Calculated properties

Within r2SCAN, orthorhombic BaFeF4 (Cmc2_1) is found to have a highest vibration at Γ, without the longitudinal shift of 488 cm⁻¹, a share of the strongest infrared line in the strength of all of 21 %, a strength of the strongest infrared line of 296 km/mol per formula unit, a strength per volume of all the infrared lines of 15.59 km/mol per Å³ and a frequency of the strongest infrared line of 209 cm⁻¹.
Within r2SCAN, rhombohedral Ba2Au17 (R-3m) is found to have a highest vibration at Γ, without the longitudinal shift of 166 cm⁻¹, a lowest optical vibration of 27 cm⁻¹ and a frequency of Ba in step with its own copies of 88.1 cm⁻¹.
Within r2SCAN, SmZrF7 (P21) is found to have a highest vibration at Γ, without the longitudinal shift of 633 cm⁻¹, a strongest Raman line between 120 and 400 cm⁻¹ of 268 cm⁻¹, a scattering efficiency of the strongest Raman line between 120 and 400 cm⁻¹ of 5.8 10⁻⁹ per cm and steradian, a share of the strongest Raman line between 120 and 400 cm⁻¹ in the spectrum's area of 11 % and a scattering efficiency of all the Raman lines between 120 and 400 cm⁻¹, longitudinal ones aside of 26.8 10⁻⁹ per cm and steradian.
Within r2SCAN, orthorhombic InVO4 is found to have a highest vibration at Γ, without the longitudinal shift of 943 cm⁻¹, a strongest Raman line between 700 and 1400 cm⁻¹ of 930 cm⁻¹, a scattering efficiency of the strongest Raman line between 700 and 1400 cm⁻¹ of 254.0 10⁻⁹ per cm and steradian, a share of the strongest Raman line between 700 and 1400 cm⁻¹ in the spectrum's area of 33 % and a scattering efficiency of all the Raman lines between 700 and 1400 cm⁻¹, longitudinal ones aside of 340.7 10⁻⁹ per cm and steradian. As measured, it has a highest zone-centre phonon of 918 cm⁻¹ (Raman).
Within r2SCAN, Mo5As4 (I4/m) is found to have a highest vibration at Γ, without the longitudinal shift of 323 cm⁻¹.
Within r2SCAN, ScAu4In (C2/m) is found to have a highest vibration at Γ, without the longitudinal shift of 224 cm⁻¹, a lowest optical vibration of 59 cm⁻¹ and a frequency of Sc in step with its own copies of 203.7 cm⁻¹.
orthorhombic Lu2ZrO5 (Cmcm) was studied in r2SCAN, where its highest vibration at Γ, without the longitudinal shift equals 721 cm⁻¹, its scattering efficiency of the strongest Raman line between 120 and 400 cm⁻¹ equals 40.1 10⁻⁹ per cm and steradian, its share of the strongest Raman line between 120 and 400 cm⁻¹ in the spectrum's area equals 11 % and its scattering efficiency of all the Raman lines between 120 and 400 cm⁻¹, longitudinal ones aside equals 155.7 10⁻⁹ per cm and steradian.
Within r2SCAN, orthorhombic LaYO3 (Pnma) is found to have a highest vibration at Γ, without the longitudinal shift of 608 cm⁻¹, a scattering efficiency of the strongest Raman line between 700 and 1400 cm⁻¹ of 0.0 10⁻⁹ per cm and steradian and a scattering efficiency of all the Raman lines between 700 and 1400 cm⁻¹, longitudinal ones aside of 0.0 10⁻⁹ per cm and steradian.
triclinic CuV2O6 (P-1) was studied in r2SCAN+U, where its highest vibration at Γ, without the longitudinal shift equals 972 cm⁻¹, its share of the strongest infrared line in the strength of all equals 34 %, its strength of the strongest infrared line equals 3488 km/mol per formula unit, its strength per volume of all the infrared lines equals 93.22 km/mol per Å³ and its frequency of the strongest infrared line equals 505 cm⁻¹.
orthorhombic AgZnInSe3 (C222_1) was studied in r2SCAN+rVV10, where its highest vibration at Γ, without the longitudinal shift equals 224 cm⁻¹, its frequency of the strongest infrared line equals 199 cm⁻¹, its share of the strongest infrared line in the strength of all equals 15 %, its strength of the strongest infrared line equals 145 km/mol per formula unit and its strength per volume of all the infrared lines equals 6.14 km/mol per Å³.
Within r2SCAN, rhombohedral Sc2Co2Ni15 (R-3m) is found to have a highest vibration at Γ, without the longitudinal shift of 376 cm⁻¹, a lowest optical vibration of 80 cm⁻¹ and a frequency of Sc in step with its own copies of 158.6 cm⁻¹.
monoclinic Y3Au4Ga7 (C2/m) was studied in r2SCAN, where its highest vibration at Γ, without the longitudinal shift equals 219 cm⁻¹, its lowest optical vibration equals 48 cm⁻¹ and its frequency of Y in step with its own copies equals 128.4 cm⁻¹.
triclinic LaBN2 (P-1) was studied in r2SCAN, where its highest vibration at Γ, without the longitudinal shift equals 1215 cm⁻¹, its strongest Raman line between 700 and 1400 cm⁻¹ equals 752 cm⁻¹, its scattering efficiency of the strongest Raman line between 700 and 1400 cm⁻¹ equals 54.5 10⁻⁹ per cm and steradian, its share of the strongest Raman line between 700 and 1400 cm⁻¹ in the spectrum's area equals 5 % and its scattering efficiency of all the Raman lines between 700 and 1400 cm⁻¹, longitudinal ones aside equals 185.9 10⁻⁹ per cm and steradian.
monoclinic Lu2O2(O2) (C2/m) was studied in r2SCAN, where its highest vibration at Γ, without the longitudinal shift equals 914 cm⁻¹, its strongest Raman line between 120 and 400 cm⁻¹ equals 385 cm⁻¹, its scattering efficiency of the strongest Raman line between 120 and 400 cm⁻¹ equals 135.9 10⁻⁹ per cm and steradian, its share of the strongest Raman line between 120 and 400 cm⁻¹ in the spectrum's area equals 14 % and its scattering efficiency of all the Raman lines between 120 and 400 cm⁻¹, longitudinal ones aside equals 212.4 10⁻⁹ per cm and steradian.
Within r2SCAN, ErBe13 (Fm-3c) is found to have a highest vibration at Γ, without the longitudinal shift of 716 cm⁻¹, a lowest optical vibration of 120 cm⁻¹ and a root-mean-square frequency of the vibrations of 509 cm⁻¹.
triclinic Na5Cu3HAs4O16 (P-1) was studied in r2SCAN+U, where its highest vibration at Γ, without the longitudinal shift equals 1419 cm⁻¹.